First-principles data

DFT-r2SCAN gives vanadium diselenide (No. 61) an average DOS within approximately ±0.4 eV of the Fermi level of 0.568 states/eV per atom, a spin polarization near the Fermi level of 59.14 % and a highest spin magnetic moment among all atomic sites of 1.680 μ_B.
DFT-r2SCAN gives yttrium pyrogermanate (No. 12) a lattice parameter a of 7.004 Å, a unit-cell parameter b of 9.138 Å, a c-axis length of 4.956 Å, a mass per unit volume of 4.659 g cm⁻³, an average nearest-neighbour interatomic distance of 1.838 Å and a β (conventional cell) of 102.1 °.
DD-r2SCANH predicts that Zn4Cd3Te7 (No. 160) has a computed minimum direct energy gap of 1.810 eV.
DFT-HSE06 gives Pt2Ta (No. 63) (-1.5% strain applied along the [100] axis) a wavenumber of the lowest-lying optical phonon at the Brillouin zone centre (negative if imaginary) of 50.57 1/cm.
DFT-r2SCAN gives AlGaIn2As4 (No. 156) an average volume per atom of 25.6 A^3/atom.
vdW-DF3-opt2 predicts that AlHgSI (No. 156) has a wavenumber of the lowest-lying optical phonon at the Brillouin zone centre (negative if imaginary) of 20.35 1/cm.
r2SCAN+rVV10 gives BaSn2 (P-3m1) a computed band gap of 0.00 eV.
r2SCAN-L predicts that Cr2Sr2OSe2F2 (No. 139) (12 GPa) has a computed band gap of 0.00 eV.
DFT (LDA) gives B2 LuZn (Pm-3m) an average DOS within approximately ±0.2 eV of the Fermi level of 0.905 states/eV per atom, an average band velocity magnitude at EF of 3.625 10⁵ m/s, an arithmetic mean of the Voigt and Reuss shear moduli of 42.19 GPa, a Hill-averaged Young's modulus of 108.2 GPa, a c11 of 115.5 GPa and a c12 of 66.59 GPa.
vdW-DF2 predicts that silver aluminate (No. 122) has an average volume per atom of 13.7 A^3/atom. Measurements on AgAlO2 (P63/mmc) find a volume of 11.09 Å³/atom (diffraction).
DFT-HSE06 predicts that SnFe6Ge (No. 123) has an average volume per atom of 13.7 A^3/atom.
PET-OMat-S (machine-learned potential) predicts that BiIn2Au2Sb (No. 115) (under biaxial strain of +3% in the (001) plane) has a wavenumber of the lowest-lying optical phonon at the Brillouin zone centre (negative if imaginary) of 37.25 1/cm.